First-principles data

crystal	symmetry	case	theory	remark	result	experiment
ZnSiO3	C2/m	-	DFT-PBEsol	-	volume 9.5 Å³ per atom	ZnSiO3 (C2/c): volume 11.05 Å³/atom (diffraction)
orthorhombic NiGe	Pnma	(100) surface, 5.4 Å film	DFT-PBE	-	work function 4.44 eV	-
In3Ga3Sb2As4(010) slab	Cm, No. 8	19.2 Å thick film	PBEsol0	-	calculated band gap 1.40 eV	-
Ge2Si3	R-3m	neutral Ge vacancy (site 2 of 2), 30-atom cell, Si-rich	rSCAN	doubtful: it includes the strain energy of another functional's geometry	formation energy 3.59 eV	-
Mn2CoNiP2	Pmn21, No. 31	-	DFT-PBEsol	-	magnetic moment 0.85 μB per atom	-
rock-salt hafnium carbide(001) slab	Fm-3m, No. 225	7.0 Å thick film	r²SCAN+SOC	-	surface energy 1.91 J/m²	HfC (phase not stated): mean surface energy 2.13 J/m² (1723 K, multiphase equilibrium)
AlN (aluminum nitride)	-	(10-10) face, 8.1 Å thick film	PBE0@PBE	-	ionization energy 6.96 eV	AlN (P63mc): ionisation energy 9.5 eV (air-exposed epitaxial film, unchanged after sputter and anneal, synchrotron ARUPS)
TiHfCN	R3m	(11-20) surface, 9.4 Å film	DFT-PBEsol	-	density of states within about 0.2 eV of the Fermi level 0.394 states/eV per atom	-
InN (indium nitride)	F-43m, No. 216	(110) face, 10.6 Å thick film	PET-OMAD-S (machine-learned potential)	-	surface energy 1.45 J/m²	-
PdSeS	P21/c	neutral Pd vacancy (next to 4 S), 24-atom cell	DFT-PBEsol	-	mean outward shift of the defect site's first shell of neighbours 0.135 Å; largest shift of a host atom 0.270 Å	-
quartz (silica)	P3221, No. 154	(0001) face, 5.5 Å thick film	HSE06@PBE	-	electron affinity 4.21 eV	SiO2 (amorphous): electron affinity 0.9 eV (300 K, approximate)
InAl2As3	P3m1, No. 156	V(In)^{0} defect, 24-atom simulation cell, with respect to the elemental phases	PBE+rVV10L	doubtful: it includes the strain energy of another functional's geometry	formation energy 2.02 eV	-
PdNiSi2(010) slab	Pmc21, No. 26	17.8 Å thick film	MACE-MPA-0 (machine-learned potential)	-	surface energy 1.66 J/m²	-
Ga2Al5As5Sb2	Cm, No. 8	Be(Al) defect (site 1 of 5), 1 out of 15	DFT-PBEsol	-	lattice constant a 7.040 Å; lattice constant b 4.064 Å; lattice constant c 23.61 Å; mean distance from the doped site to its 4 nearest neighbours 2.350 Å; change in volume per atom -1.548 %	-
LiAlO2 (lithium aluminate)	P41212, No. 92	(001) face, 11.0 Å thick film	revTPSS	-	electron affinity 2.28 eV	-
GaP (gallium phosphide)	-	Ga(i)^{0} defect, 32-atom supercell, Ga-rich conditions	DFT-PBE	doubtful: it includes the strain energy of another functional's geometry	formation energy 4.21 eV	-